Simulation summary

HSE06@PBE predicts that the GaInO3(11-20) surface (R3c, No. 161) (thickness t = 10.5 Å) has a calculated electronic band gap of 2.91 eV. In the lab, bulk GaInO3 (β-Ga2O3 type, C2/m) shows a band gap of 3.3 eV (approximate).
r2SCAN meta-GGA gives ZrTiGeSi3 (C2) an atomic volume of 15.8 Å^3/atom.
BLYP gives the MoNiSi(1 1 0) surface (F-43m, No. 216) (thickness t = 7.8 Å) a calculated electronic band gap of 0.00 eV.
DFT-LDA predicts that the D022 titanium trialuminide(1 0 0) surface (thickness t = 5.7 Å) has a mean density of states in a window of roughly ±0.2 eV centred on EF of 0.845 states/eV per atom.
DFT (PBEsol) gives W6RhPt (P4/mmm, No. 123) a mean density of states in a window of roughly ±0.4 eV centred on EF of 0.847 states/eV per atom.
rev-vdW-DF2 gives Cr3AlO4Cl4 (Amm2, No. 38) a hole effective mass (harmonic mean over directions) of 0.998 m₀ and a maximum spin magnetic moment on a single atom of 2.826 Bohr magnetons.
PET-OMat-S (machine-learned potential) predicts that the Nb2W3Mo2(1 0 0) surface (C2/m, No. 12) (thickness t = 4.9 Å) has a surface energy γ of 2.85 J/m².
AM05 gives the neutral H interstitial (H_i) in platinum (cell size N_atoms = 27) a mean density of states in a window of roughly ±0.4 eV centred on EF of 1.479 states/eV per atom.
PBE+D3 gives the cristobalite-type boron arsenate(1 0 0) surface (thickness t = 9.0 Å) a surface energy γ of 1.46 J/m².
r2SCAN meta-GGA predicts that In (I4/mmm) has a mean density of states in a window of roughly ±0.4 eV centred on EF of 0.409 states/eV per atom.
PET-OMat-S (machine-learned potential) predicts that the TiNiGe2(1 0 0) surface (Pmn21, No. 31) (thickness t = 7.8 Å) has a surface energy γ of 1.09 J/m².
AM05 gives ordered Ta0.5Nb0.5C (P4/mmm, No. 123) an atomic volume of 10.9 Å^3/atom.
SevenNet-l3i5 (machine-learned potential) gives Co3Ni3Sn4Te2S2 (Cm, No. 8) (remark: doubtful: it relaxed to a cell whose proportions differ from the given one's by over 8%) a polycrystalline shear modulus in the Voigt-Reuss-Hill approximation of 14.24 GPa, an aggregate Young's modulus Y (VRH) of 39.44 GPa and a highest phonon frequency at q = 0 for the cell used in the calculation of 374.7 cm⁻¹.
DFT (PBEsol) gives the TaSiAs(1 0 0) surface (P4/nmm, No. 129) (thickness t = 3.5 Å) an E_vac − EF of 4.85 eV.
DFT (PBEsol) gives Sn3PbF8 (Pm-3m, No. 221) a B0 of 79 GPa.
MEAM (force field) predicts that Co (Fm-3m) has an atomic volume of 11.0 Å^3/atom. In experiments on it, the volume is 11.17 Å³/atom (diffraction).
DFT (PBEsol) gives Sr2Fe4P3Br3 (Amm2) a magnetic moment of 0.82 Bohr magnetons per atom.
DFT (PBEsol) gives CdZn5O6 (P3m1, No. 156) a calculated HOMO-LUMO gap of 0.122 eV.
DFT-LDA gives a slab model of the (100) surface of Lu2Pd2In (thickness ≈ 8 Å, indices referred to the ordered cell, Sc substituted for the outermost Lu) (remark: doubtful) a mean density of states in a window of roughly ±0.2 eV centred on EF of 0.741 states/eV per atom.
DFT (PBEsol) predicts that the hafnium phosphide(0 0 1) surface (Fm-3m, No. 225) (thickness t = 13.1 Å) (remark: doubtful: it includes the strain energy of another functional's geometry) has a surface energy γ of 0.97 J/m².
HSE06@PBE gives MgZn2S2Se (P3m1, No. 156) a calculated minimum direct energy gap of 2.648 eV.
r2SCAN meta-GGA gives ordered AgAl0.5In0.5W2O8 (P2, No. 3) (remark: doubtful) a hole effective mass (harmonic mean over directions) of 5.065 m₀.
DFT (PBEsol) predicts that an isolated sheet of Al5In3Ga4Te2Se10 has an average nearest-neighbor distance ⟨dNN⟩ of 2.495 Å, a thickness d from the bottommost to the topmost atom of 5.339 Å, a unit-cell parameter a of 7.697 Å, a lattice constant b of 10.17 Å, an average distance between In and its 4 nearest neighbours of 2.655 Å and an average distance between Al and its 4 nearest neighbours of 2.510 Å.
r2SCAN meta-GGA gives Ge incorporated on the Si sublattice (Ge_Si) (site 2 of 3) in Si5C (I-4m2, No. 119) (sublattice concentration 1/45) a mean density of states in a window of roughly ±0.4 eV centred on EF of 0.058 states/eV per atom.